DFT results

Formula, Space group, System, experiment, Functional, Bulk modulus [GPa]
orthorhombic Ag4AlVO6, No. 22, -, -, SevenNet-l3i5 (machine-learned potential), 93
hexagonal aluminum phosphide, No. 187, -, AlP (F-43m): bulk modulus 95 GPa, GFN1-xTB (tight binding), 80
full-Heusler Co2FeSn, -, -, -, PET-OMat-S (machine-learned potential), 155
wurtzite CdS, P63mc, -, "bulk modulus 61.4 GPa (hexagonal, single crystal, 293 K, Reuss value from single-crystal elastic constants)", PBE, 54
rocksalt indium arsenide, No. 225, -, "bulk modulus 40.6 GPa (rock-salt, high-pressure phase, extrapolated to zero pressure, EDXD)", PBEsol, 72
LiAuCuIn, F-43m, -, -, PET-OMat-S (machine-learned potential), 80
monoclinic In3Ga2AlAs6, No. 5, -, -, PET-OMat-S (machine-learned potential), 53
cubic Na3CaLuSe4, No. 215, -, -, PBEsol, 37
tetragonal Mn2Al2PbSi, No. 99, -, -, MACE-MPA-0 (machine-learned potential), 80
orthorhombic ZnPdO2, No. 53, -, -, SevenNet-0 (machine-learned potential), 132
rhombohedral CdZnAsCl, No. 160, -, -, PET-OMAD-S (machine-learned potential), 29
zincblende zirconium carbide, No. 216, -, ZrC (Fm-3m): bulk modulus 206 GPa (298 K), PET-OMAD-S (machine-learned potential), 149
cubic TiPdSi, No. 216, -, -, r2SCAN, 158
cubic lanthanum hexaboride, No. 221, with the lattice vectors of YB6, "unstrained LaB6 (CaB6 type, Pm-3m): bulk modulus 164 GPa", PBEsol, 209
zincblende SiGe, -, -, -, r2SCAN, 86
K5Cl3Br2, R-3m, -, -, PET-OMAD-S (machine-learned potential), 18
tetragonal In2NP, No. 115, -, -, PET-OMAD-S (machine-learned potential), 91
trigonal GeSSe, No. 156, -, -, PBE+D3(BJ), 39
normal spinel magnesium orthostannate, -, -, -, PET-OMat-S (machine-learned potential), 143
α-Sn, Fd-3m, -, bulk modulus 42.5 GPa (semiconducting form), SevenNet-l3i5 (machine-learned potential), 27
Hg4TeSe3, P-43m, -, -, PBEsol, 49
ZrGa2-type TiAl2, -, -, -, PBEsol, 115
orthorhombic BaSrHfNbO6, No. 47, -, -, MACE-MPA-0 (machine-learned potential), 156
Sc2GaN3, Immm, -, -, MACE-MPA-0 (machine-learned potential), 196
orthorhombic Ga3PAs2, No. 44, with the lattice vectors of In3PAs2, -, PET-MAD-S 1.6 (machine-learned potential), 25
NbAs, I41md, -, "bulk modulus 179.6 GPa (tetragonal, powder, 300 K, high-pressure XRD)", PBEsol, 177
orthorhombic AlGa2N3, No. 44, under an applied pressure of 8 GPa, -, PET-OMat-S (machine-learned potential), 210
trigonal HgBe3S3Se, No. 156, -, -, PET-OMat-S (machine-learned potential), 72
orthorhombic MnFeNi2P2, No. 31, -, -, PET-OMat-S (machine-learned potential), 180
cubic zinc diselenide, No. 205, with the lattice vectors of CdSe2, -, WC, 33
Zr2HfCN2, P3m1, -, -, SevenNet-l3i5 (machine-learned potential), 243
beta-tin nitride, -, -, "Sn3N4 (Fd-3m): bulk modulus 158 GPa (powder, high-pressure X-ray diffraction in argon)", r2SCAN, 126